## orthorhombic CdSn5O6 (cadmium tin oxide) (Pmm2, orthorhombic)
PBE+D3(BJ) results
volume: 17 A^3/atom

## LuTaO4 (P1)
MACE-MPA-0 (machine-learned potential) results
volume: 13 A^3/atom
expt.: LuTaO4 (P2/c): volume = 11.92 Å³/atom (diffraction)

## orthorhombic HfZr3Si4 (hafnium zirconium silicide) (Pmma, orthorhombic)
MACE-MPA-0 (machine-learned potential) results
volume: 18 A^3/atom

## monoclinic Hg2ZnTe3 (mercury zinc telluride) (C2, monoclinic), +0.5% uniaxial deformation along [100]
DFT (PBE) results
volume: 32 A^3/atom

## Ruddlesden-Popper Sr3Mo2O7 (I4/mmm), -2% biaxial strain in the (001) plane
DFT (PBE) results
volume: 13 A^3/atom

## NaBiPI (R3m)
PET-OMat-S (machine-learned potential) results
volume: 30 A^3/atom

## Mg3ZnSe4 (Pm-3m)
DFT (PBEsol) results
volume: 20 A^3/atom

## hexagonal LiBeSb (lithium beryllium antimonide) (P6_3mc, hexagonal)
LAK results
volume: 17 A^3/atom
expt.: volume = 16.78 Å³/atom (diffraction)